{"compound": "YNbO4", "space_group": "P2/c", "system": "(010) surface, 16.2 Å film", "method": "BEEF-vdW", "computed band gap [eV]": 3.21, "lab value": "bulk YNbO4 (monoclinic fergusonite, C2/c): band gap 4.56 eV (powder, 300 K, diffuse reflectance)"}
{"compound": "BBr5Sc2Y2", "space_group": "C2/m", "system": "Se atom occupying a Br lattice site (next to 3 Sc and 1 Y), 1 in 15", "method": "rMS-RPBEl", "remark": "doubtful: the average over energy may be far from the value at the Fermi level itself, and can even change the other way", "DOS near EF (about ±0.4 eV) [states/eV per atom]": 0.369}
{"compound": "As3Ga5InSb3", "space_group": "Pmm2", "method": "BEEF-vdW", "remark": "doubtful: it includes the strain energy of another functional's geometry", "formation enthalpy [eV per atom]": -0.19}
{"compound": "(100)-oriented Ge5Y2 surface", "space_group": "Pmmn", "system": "9.7 Å film", "method": "r²SCAN", "mean distance to the closest neighbouring atom [Å]": 2.635, "slab thickness d between the centres of the outermost atoms [Å]": 8.115, "shortest interatomic distance [Å]": 2.458}
{"compound": "(111)-oriented In2La6N surface", "space_group": "Fm-3m", "system": "17.5 Å film", "method": "r²SCAN", "work function Φ [eV]": 3.02}
{"compound": "(110)-oriented MoNb2W surface", "space_group": "F-43m", "system": "4.5 Å film", "method": "PBEsol", "remark": "doubtful", "DOS near EF (about ±0.2 eV) [states/eV per atom]": 0.945}
{"compound": "In3Ni2", "space_group": "P-3m1", "system": "Na atom occupying a Ni lattice site, 1 in 12", "method": "HSE06", "DOS near EF (about ±0.4 eV) [states/eV per atom]": 0.264}
{"compound": "(11-20)-oriented AsBiLa2 surface", "space_group": "R-3m", "system": "8.9 Å film", "method": "r2SCAN+SOC", "remark": "doubtful: it includes the strain energy of another functional's geometry", "surface energy per unit area [J/m^2]": 0.99}
{"compound": "(100)-oriented Al2SrTe4 surface", "space_group": "I422", "system": "8.2 Å film", "method": "HSE06", "surface energy per unit area [J/m^2]": 0.14}
{"compound": "TlI3", "space_group": "Pnma", "system": "(010) surface, 6.2 Å film", "method": "r²SCAN", "ionization potential [eV]": 6.39}
{"compound": "MoS4W", "system": "two-dimensional structure", "method": "LDA", "ionization potential [eV]": 6.10}
{"compound": "Mo2S3Te3W", "space_group": "Cm", "system": "two-dimensional structure, 1 layer", "method": "rVV10", "remark": "doubtful", "ionization potential [eV]": 5.92}
{"compound": "CdI4S8Sb6", "space_group": "P-1", "system": "neutral Cd-on-I antisite defect (3-fold site), 38-atom cell", "method": "HSE06", "computed largest eigenvalue gap in the neighborhood of the Fermi level [eV]": 1.002, "computed HOMO-LUMO gap [eV]": 0.000}
{"compound": "Ba2HfO6Y", "space_group": "Fm-3m", "system": "Mo atom occupying a Hf lattice site, 1 in 4", "method": "r2SCAN+rVV10", "remark": "doubtful: the cells may be in different spin or electronic states, so their differences needn't come from the stated change", "substitution energy E_sub [eV]": -0.27}
{"compound": "HfZr2TiS8", "space_group": "P3m1", "system": "In substituting for Ti, 1 in 4", "method": "SG4", "computed largest eigenvalue gap in the neighborhood of the Fermi level [eV]": 0.352, "computed HOMO-LUMO gap [eV]": 0.000}
{"compound": "AgGa2Se4", "space_group": "P-42m", "system": "Li atom occupying an Ag lattice site, 1 in 4", "method": "r2SCAN+rVV10", "DOS near EF (about ±0.4 eV) [states/eV per atom]": 0.405}